Computed values

1. CoCu3Al5 in C2, Hg substituting for Al (next to 4 Cu), 1 in 20: DFT (PBEsol) unit-cell edge length a 5.657 angstrom, lattice parameter b 5.658 angstrom, cell length c 8.988 angstrom, average distance from the dopant site to its 4 nearest neighbors 2.516 angstrom, change in average atomic volume 1.169 %
2. In3Ga2AlN6 in R3, O substituting for N (site 1 of 4), 16.7% O: r2SCAN meta-GGA unit-cell edge length a 5.755 angstrom, cell length c 16.82 angstrom, average distance from the dopant site to its 4 nearest neighbors 2.107 angstrom, change in average atomic volume 0.974 %
3. monoclinic GaAl₄NAs₄ in Cm, Se_As defect (site 1 of 4), sublattice concentration 1/20: r2SCAN meta-GGA unit-cell edge length a 12.72 angstrom, lattice parameter b 3.831 angstrom, cell length c 9.400 angstrom, average distance from the dopant site to its 4 nearest neighbors 2.538 angstrom, change in average atomic volume 0.156 %
4. rhombohedral CaS₂O₆ in R3: HSE06+D3 unit-cell edge length a 5.610 angstrom, cell length c 17.03 angstrom, calculated density 2.149 g/cm^3, ⟨d_NN⟩ 1.545 angstrom, average interlayer spacing 5.677 angstrom
5. β-Ti₃Au, Ta_Au defect, sublattice concentration 1/8: r2SCAN meta-GGA unit-cell edge length a 5.097 angstrom, average distance from the dopant site to its 12 nearest neighbors 2.844 angstrom, change in average atomic volume 0.773 %
6. orthorhombic RuFeP₂ in Pmc2₁, Mn_Fe defect, sublattice concentration 1/8: DFT (PBEsol) unit-cell edge length a 3.025 angstrom, lattice parameter b 5.980 angstrom, cell length c 5.316 angstrom, average distance from the dopant site to its 6 nearest neighbors 2.275 angstrom, change in average atomic volume -0.006 %
7. Mn₂ZrGe₂, film, in (100) orientation,, thickness ≈ 8 Å, indices referred to the ordered cell: DFT (PBEsol) unit-cell edge length a 3.751 angstrom, lattice parameter b 10.65 angstrom, ⟨d_NN⟩ 2.460 angstrom, thickness t measured between outermost atomic centres 5.961 angstrom
8. Li4CuCl5 in R3m, Br substituting for Cl (site 5 of 5), 20% Br: HSE06 hybrid DFT unit-cell edge length a 3.919 angstrom, cell length c 47.94 angstrom, average distance from the dopant site to its 4 nearest neighbors 2.468 angstrom, change in average atomic volume 3.788 %
9. monoclinic CoPd₂Ni₅ in C2/m: r2SCAN meta-GGA unit-cell edge length a 5.567 angstrom, lattice parameter b 14.98 angstrom, cell length c 2.571 angstrom, calculated density 9.852 g/cm^3, ⟨d_NN⟩ 2.466 angstrom, average bond length from Co to its 12 closest atoms 2.463 angstrom
10. LaNi3Zn2 in P6/mmm: r2SCAN meta-GGA unit-cell edge length a 5.252 angstrom, cell length c 3.832 angstrom
11. orthorhombic Zr₂Ni₂GeSb in Fdd2: r2SCAN meta-GGA unit-cell edge length a 8.478 angstrom, lattice parameter b 8.482 angstrom, cell length c 11.95 angstrom
12. MgZrF6 in Fm-3m, Hf substituting for Zr, 1 in 4: r2SCAN meta-GGA unit-cell edge length a 7.973 angstrom, average distance from the dopant site to its 6 nearest neighbors 2.001 angstrom, change in average atomic volume -0.254 %
13. La6AuGa in C2/m: r2SCAN meta-GGA unit-cell edge length a 7.840 angstrom, lattice parameter b 7.843 angstrom, cell length c 8.958 angstrom
14. hexagonal LuAgSn in P6̄2m: r2SCAN meta-GGA unit-cell edge length a 7.267 angstrom, cell length c 4.430 angstrom [lab value: a = 7.238, c = 4.425 Å (polycrystal, X-ray diffraction)]
15. orthorhombic ordered CdS₀.₂₅Se₀.₂₅Te₀.₅ in Pmm2: DFT (PBEsol) unit-cell edge length a 4.411 angstrom, lattice parameter b 8.831 angstrom, cell length c 6.197 angstrom
16. orthorhombic CsSc₂F₇ in Cmmm, Lu_Sc defect, sublattice concentration 1/8: HSE06 hybrid DFT unit-cell edge length a 6.584 angstrom, lattice parameter b 11.20 angstrom, cell length c 4.146 angstrom, average distance from the dopant site to its 7 nearest neighbors 2.186 angstrom, change in average atomic volume 1.776 %